Computed values

[SevenNet-l3i5 (machine-learned potential)] hexagonal Lu₃O (space group P6₃22): E_form = -1.49 eV/atom
[AM05] ζ′-Au₅Sn: E_form = -0.06 eV/atom [experiment: formation enthalpy -34.8 kJ/mol (ζ′, hcp)]
[r²SCAN] hexagonal RuCo₇ (space group P6̄m2): DOS within ~0.2 eV of EF = 0.852 states/eV per atom, spin polarisation of the electronic states near the Fermi level = -60.62 %, maximum local spin moment = 1.928 μB
[MACE-MPA-0 (machine-learned potential)] tetragonal MnFe₂PtPd₂ (space group P4mm): elastic tensor component C44 = 98.44 GPa, highest Γ-point phonon frequency of the simulation cell = 230.6 cm^-1, polycrystalline Poisson's ratio ν (Hill average) = 0.313, isotropic aggregate VP = 4.837 km s⁻¹, isotropic aggregate VS = 2.524 km s⁻¹, Debye temperature from elastic wave velocities = 345.6 K
[r²SCAN+D3(BJ)] TiSn3SSe7 (space group Pm): DOS within ~0.4 eV of EF = 0.243 states/eV per atom
[RPA@r²SCAN] In2Sb5 (space group R-3m) (remark: doubtful: it includes the strain energy of another functional's geometry): E_form = 0.15 eV/atom
[GGA-PBEsol] monoclinic NaNi₂In₂ (space group C2/m): Debye temperature from elastic wave velocities = 231.2 K
[HSE06] triclinic ordered LiCNSe₀.₅S₀.₅ (space group P1), P1 configuration, 67% heteroatomic pairs: energy relative to the Pm ordering = -0.366 meV/atom
[r²SCAN] tetragonal MgAs₂O₆ (space group P4̄2₁m) (remark: doubtful: two programs disagree under PBEsol): E_form = -1.63 eV/atom
[PBEsol+SOC] cubic LaLuMn₂Al₆ (space group Fm3̄m): DOS within ~0.2 eV of EF = 0.378 states/eV per atom
[vdW-DF2] BiBr3 (space group P21/c), -1% uniaxial strain along [010]: V/N = 36.7 Å³/atom [experiment: unstrained BiBr3 (C2/m): volume 36.37 Å³/atom (diffraction)]
[TM] orthorhombic Cs₃NbSe₂Te₂ (space group Fmm2): hole effective mass (harmonic mean over directions) = 1.339 m_0
[HISS] orthorhombic Sc₄SbS₂ (space group Cmcm): calculated electronic band gap = 0.00 eV
[optB88-vdW] L12 Ni₃Sn, (001)-plane biaxial strain: -0.5%: mean carrier speed at the Fermi energy = 1.412 10⁵ m/s
[PET-OMat-S (machine-learned potential)] orthorhombic HfRuGe (space group Pnma): E_form = -0.69 eV/atom
[HSE06] tetragonal CuZrP₂ (space group P4/nmm) (remark: doubtful: it includes the strain energy of another functional's geometry): E_form = -0.88 eV/atom